DFT (PBEsol) predicts that RbZnInBr6 (P312) has a cell volume per atom of 34.3 Å³ per atom. PET-OMat-S (machine-learned potential) gives ordered Sc₀.₂₅Ga₀.₂₅Al₀.₅N (Pm) (-1% biaxial strain in the (100) plane) a cell volume per atom of 11.7 Å³ per atom. r²SCAN+D4 gives LiH (R3m) a cell volume per atom of 8.1 Å³ per atom. Measurements on LiH (Fm-3m) find a volume of 8.16 Å³/atom (diffraction). hybrid DFT (HSE06) predicts that RbAsSe3 (Immm) has a cell volume per atom of 34.8 Å³ per atom. DFT (PBEsol) gives Ga2AlN3 (Imm2) (-1% biaxial strain in the (001) plane) a cell volume per atom of 11.0 Å³ per atom. PET-OMat-S (machine-learned potential) predicts that Li2YBiTe4 (P2/m) has a cell volume per atom of 29.5 Å³ per atom. SevenNet-0+D3(BJ) (machine-learned potential) gives RhAlI₆ (C2) a cell volume per atom of 32.9 Å³ per atom. DFT (LDA) predicts that In₃AlN₃Sb (Pmm2) has a cell volume per atom of 17.5 Å³ per atom. rVV10 gives TiTe2 (R3m) a cell volume per atom of 28.5 Å³ per atom. As measured, TiTe2 (P-3m1) has a volume of 26.76 Å³/atom (diffraction). r²SCAN+SOC gives V₂BC (Amm2) a cell volume per atom of 8.6 Å³ per atom. MACE-MPA-0 (machine-learned potential) gives InB₃Sb₂As₂ (Amm2) (-1.5% biaxial strain in the (001) plane) a cell volume per atom of 19.3 Å³ per atom. r²SCAN+rVV10 gives AlB2-type TiB₂ (-1.5% uniaxial strain along [11-20]) a cell volume per atom of 8.4 Å³ per atom. When unstrained TiB2 (P6/mmm) is measured, the volume is 8.59 Å³/atom (diffraction).